Compound & Space group & System & Functional & Calculated smallest direct gap [eV] & experiment \\
\hline
SrCaCdAsSb & Cmc21 & - & LDA & 0.400 & - \\
ordered Mg$_{0.5}$Zn$_{0.5}$O & P4/nmm & -3% biaxial strain in (001), no Poisson relaxation & rSCAN & 4.205 & Mg0.5Zn0.5O (alloy, P63mc): band gap 4.5 eV (film) \\